DFT results

Task: estimate the DFT (r2SCAN) result for V2CuGa [P4/mmm].
Answer: room-temperature resistivity 16.8 uOhm cm

Task: estimate the DFT (PBEsol) result for CoCuAl2 [Cmme] (on the lattice of IrCuAl2) (remark: doubtful).
Answer: room-temperature resistivity 23.7 uOhm cm

Task: estimate the DFT (r2SCAN) result for TaSiAs [#129].
Answer: room-temperature resistivity 42.0 uOhm cm
In the lab, TaSiAs (P4/nmm) shows a resistivity of 154 μΩ cm (nanostructure, 255 nm, 300 K, four-terminal resistance).

Q: What does DFT (r2SCAN) give for WB2 [Pmmn]?
A: The room-temperature resistivity is 9.8 uOhm cm.
Experimentally, WB2 (P63/mmc) has a resistivity of 23.49 μΩ cm (polycrystal, 295 K, four-point probe).

Task: estimate the DFT (r2SCAN) result for SrYAu2Ga2 [#164].
Answer: room-temperature resistivity 29.0 uOhm cm

Task: estimate the DFT (PBEsol) result for TiHf2B6 [P6/mmm] (on the lattice of ScHf2B6).
Answer: room-temperature resistivity 6.7 uOhm cm

Task: estimate the DFT (PBEsol) result for W2V2Si3Ge [#6].
Answer: room-temperature resistivity 25.5 uOhm cm

Task: estimate the DFT (PBEsol) result for MgAuAgIn [#216] (on the lattice of MgIrAgIn).
Answer: room-temperature resistivity 5.8 uOhm cm

Q: What does DFT (r2SCAN) give for WZrTi2N4 [#25]?
A: The room-temperature resistivity is 50.8 uOhm cm.

Q: What does DFT (PBEsol) give for LiHf4InC2 [#187]?
A: The room-temperature resistivity is 27.6 uOhm cm.

Task: estimate the DFT (PBEsol) result for TiTaNb2 [#216] (on the lattice of TiTaW2) (remark: doubtful).
Answer: room-temperature resistivity 29.2 uOhm cm

Task: estimate the DFT (PBEsol) result for TiPtAl5 [#123].
Answer: room-temperature resistivity 28.5 uOhm cm